{"formula": "Pb3C2Ge", "sg": "P3m1, No. 156", "case": "uniaxial strain ε = +3% along [0001]", "xc": "DFT-PBEsol", "lattice constant a [Å]": 3.868, "lattice constant c [Å]": 10.41, "density [g/cm³]": 8.845, "mean distance to the nearest neighbour [Å]": 2.373, "shortest distance from Ge to its first shell of neighbours [Å]": 2.681, "longest distance from Ge to its first shell of neighbours [Å]": 2.849}
{"formula": "BaSrTi2O6", "sg": "P4/mmm", "case": "+3.6% biaxial strain in the (110) plane", "xc": "DFT-PBEsol", "lattice constant a [Å]": 5.618, "lattice constant c [Å]": 4.078, "density [g/cm³]": 5.385, "mean distance to the nearest neighbour [Å]": 2.144, "shortest distance from Ba to its first shell of neighbours [Å]": 2.809, "longest distance from Ba to its first shell of neighbours [Å]": 2.864}
{"formula": "Hf4Co7Ge6", "sg": "Im-3m, No. 229", "xc": "DFT-PBEsol", "lattice constant a [Å]": 7.739, "density [g/cm³]": 11.19, "mean distance to the nearest neighbour [Å]": 2.479, "shortest distance from Co to its first shell of neighbours [Å]": 2.395, "longest distance from Co to its first shell of neighbours [Å]": 2.458}
{"formula": "CuSn4", "sg": "Ccce, No. 68", "xc": "DFT-PBE", "lattice constant a [Å]": 6.409, "lattice constant b [Å]": 12.05, "lattice constant c [Å]": 6.396, "density [g/cm³]": 7.239, "mean distance to the nearest neighbour [Å]": 2.806}
{"formula": "GaAlN2", "sg": "Pmc2_1, No. 26", "case": "uniaxial strain ε = -1% along [010]", "xc": "DFT-PBEsol", "lattice constant a [Å]": 3.159, "lattice constant b [Å]": 5.387, "lattice constant c [Å]": 5.106, "density [g/cm³]": 4.767, "mean distance to the nearest neighbour [Å]": 1.900, "shortest distance from Ga to its first shell of neighbours [Å]": 1.941}
{"formula": "manganese monoselenide", "sg": "Cmc2_1, No. 36", "xc": "DFT-PBEsol", "lattice constant a [Å]": 4.062, "lattice constant b [Å]": 6.834, "lattice constant c [Å]": 6.681, "density [g/cm³]": 4.797, "mean distance to the nearest neighbour [Å]": 2.461, "lab value": "MnSe (Fm-3m): density 5.55 g/cm³ (288 K)"}
{"formula": "NaLiB2O4", "sg": "I-4", "case": "at 1.5 GPa", "xc": "DFT-PBE", "lattice constant a [Å]": 4.464, "lattice constant c [Å]": 19.36, "density [g/cm³]": 2.983, "mean distance to the nearest neighbour [Å]": 1.652, "shortest distance from Na to its first shell of neighbours [Å]": 2.176, "longest distance from Na to its first shell of neighbours [Å]": 2.201}
{"formula": "AlGa5P6", "sg": "Cm, No. 8", "xc": "DFT-PBE", "lattice constant a [Å]": 6.740, "lattice constant b [Å]": 11.67, "lattice constant c [Å]": 6.741, "density [g/cm³]": 3.729, "mean distance to the nearest neighbour [Å]": 2.381, "β of the conventional cell [°]": 109.5}
{"formula": "β-manganese(IV) oxide", "case": "uniaxial strain ε = +2% along [001]", "xc": "DFT-PBEsol", "lattice constant a [Å]": 4.351, "lattice constant c [Å]": 2.888, "density [g/cm³]": 5.281, "mean distance to the nearest neighbour [Å]": 1.875, "shortest distance from Mn to its first shell of neighbours [Å]": 1.875, "longest distance from Mn to its first shell of neighbours [Å]": 1.879, "lab value": "unstrained MnO2 (pyrolusite, P42/mnm): density 5.06 g/cm³ (from specific gravity); unstrained MnO2 (β, rutile type, P42/mnm): a = 4.396, c = 2.871 Å"}
{"formula": "CaMnO2", "sg": "C2/m, No. 12", "xc": "DFT-PBE", "lattice constant a [Å]": 5.706, "lattice constant b [Å]": 3.302, "lattice constant c [Å]": 5.636, "density [g/cm³]": 4.227, "mean distance to the nearest neighbour [Å]": 2.294, "β of the conventional cell [°]": 110.0}
{"formula": "Pt5Al3", "sg": "Pbam, No. 55", "case": "(001) biaxial strain, ε = +1.2%", "xc": "DFT-PBEsol", "lattice constant a [Å]": 5.475, "lattice constant b [Å]": 10.89, "lattice constant c [Å]": 3.900, "density [g/cm³]": 15.09, "mean distance to the nearest neighbour [Å]": 2.583, "shortest distance from Pt to its first shell of neighbours [Å]": 2.554, "lab value": "Pt5Al3 (Ge3Rh5 type, Pbam): a = 5.417, b = 10.704, c = 3.956 Å (powder XRD with LaB6 standard, on the paper's own axes); unstrained Pt5Al3 (Pbam): density 15.342 g/cm³ (X-ray)"}
{"formula": "W3ZrS4Se4", "sg": "P-6m2", "case": "-1.2% biaxial strain in the (0001) plane", "xc": "PBE+D3(BJ)", "lattice constant a [Å]": 3.239, "lattice constant c [Å]": 25.18, "density [g/cm³]": 7.892, "mean distance to the nearest neighbour [Å]": 2.506, "shortest distance from W to its first shell of neighbours [Å]": 2.426, "longest distance from W to its first shell of neighbours [Å]": 2.528}
{"formula": "Cs2TlInBr6", "sg": "Fm-3m, No. 225", "case": "P = 1.5 GPa", "xc": "DFT-PBEsol", "lattice constant a [Å]": 11.23, "density [g/cm³]": 4.991, "mean distance to the nearest neighbour [Å]": 2.944, "mean distance from the Tl site to its 6 nearest neighbours [Å]": 2.969}
{"formula": "GeSiO4", "sg": "C2, No. 5", "xc": "DFT-PBE", "lattice constant a [Å]": 5.045, "lattice constant b [Å]": 8.993, "lattice constant c [Å]": 8.533, "density [g/cm³]": 2.827, "mean distance to the nearest neighbour [Å]": 1.657, "β of the conventional cell [°]": 91.33}
{"formula": "Sc2O2Se", "sg": "I4/mmm, No. 139", "xc": "DFT-PBE", "lattice constant a [Å]": 3.627, "lattice constant c [Å]": 11.39, "density [g/cm³]": 4.450, "mean distance to the nearest neighbour [Å]": 2.294}
{"formula": "Nb2WMo", "sg": "Cmm2, No. 35", "case": "uniaxial strain ε = +0.8% along [100]", "xc": "DFT-PBE", "lattice constant a [Å]": 3.253, "lattice constant b [Å]": 4.570, "lattice constant c [Å]": 9.131, "density [g/cm³]": 11.39, "mean distance to the nearest neighbour [Å]": 2.754, "shortest distance from Mo to its first shell of neighbours [Å]": 2.711}
{"formula": "rhombohedral elemental antimony", "xc": "DFT-PBE", "lattice constant a [Å]": 4.377, "lattice constant c [Å]": 11.53, "density [g/cm³]": 6.345, "mean distance to the nearest neighbour [Å]": 2.950, "lab value": "a = 4.3, c = 11.252 Å (A7, alpha-arsenic type), density 6.68 g/cm³ (α)"}
{"formula": "scheelite SrWO4", "sg": "I41/a", "case": "at 2.5 GPa", "xc": "DFT-PBEsol", "lattice constant a [Å]": 5.358, "lattice constant c [Å]": 11.67, "density [g/cm³]": 6.651, "mean distance to the nearest neighbour [Å]": 1.907, "shortest distance from O to its first shell of neighbours [Å]": 1.784, "longest distance from O to its first shell of neighbours [Å]": 1.784, "lab value": "SrWO4 (scheelite, I41/a) at ambient pressure: a = 5.416, c = 11.95 Å, density 6.354 g/cm³"}
{"formula": "In8Te2Se5S", "case": "free-standing 2D crystal, uniaxial ΔL/L0 = -3% along the in-plane direction orthogonal to a shortest lattice vector", "xc": "DFT-PBEsol", "lattice constant a [Å]": 4.096, "lattice constant b [Å]": 13.58, "mean distance to the nearest neighbour [Å]": 2.631, "height between the outermost atoms [Å]": 5.758, "shortest distance from S to its first shell of neighbours [Å]": 2.508, "longest distance from S to its first shell of neighbours [Å]": 2.548}
{"formula": "wurtzite CuCl", "sg": "P63mc", "case": "+3% biaxial strain in the (0001) plane", "xc": "DFT-PBEsol", "lattice constant a [Å]": 3.831, "lattice constant c [Å]": 6.001, "density [g/cm³]": 4.311, "mean distance to the nearest neighbour [Å]": 2.315, "shortest distance from Cl to its first shell of neighbours [Å]": 2.315, "longest distance from Cl to its first shell of neighbours [Å]": 2.316, "lab value": "unstrained CuCl (F-43m): density 4.15 g/cm³; unstrained CuCl (wurtzite, P63mc): a = 3.91, c = 6.42 Å (high-temperature phase)"}
{"formula": "HfZr2Ta3N6", "sg": "Pmm2, No. 25", "xc": "DFT-PBE", "lattice constant a [Å]": 3.172, "lattice constant b [Å]": 4.492, "lattice constant c [Å]": 9.561, "density [g/cm³]": 12.04, "mean distance to the nearest neighbour [Å]": 2.227, "shortest distance from Ta to its first shell of neighbours [Å]": 2.187}
{"formula": "SnSSe", "sg": "C2/m, No. 12", "case": "uniaxial strain ε = -0.75% along [010]", "xc": "PBE+D3(BJ)", "lattice constant a [Å]": 13.51, "lattice constant b [Å]": 3.731, "lattice constant c [Å]": 6.503, "density [g/cm³]": 5.300, "mean distance to the nearest neighbour [Å]": 2.630, "shortest distance from Se to its first shell of neighbours [Å]": 2.710}
{"formula": "Pb3HfNb2O9", "sg": "Cmmm, No. 65", "case": "(001) biaxial strain, ε = -1.2%", "xc": "DFT-r2SCAN", "lattice constant a [Å]": 5.717, "lattice constant b [Å]": 17.05, "lattice constant c [Å]": 4.109, "density [g/cm³]": 9.367, "mean distance to the nearest neighbour [Å]": 2.178, "shortest distance from Hf to its first shell of neighbours [Å]": 2.044}
{"formula": "fluorite PrO2", "xc": "DFT-PBEsol", "lattice constant a [Å]": 5.357, "density [g/cm³]": 7.472, "mean distance to the nearest neighbour [Å]": 2.319, "shortest distance from Pr to its first shell of neighbours [Å]": 2.319, "longest distance from Pr to its first shell of neighbours [Å]": 2.319, "lab value": "a = 5.401 Å (fluorite or antifluorite type)"}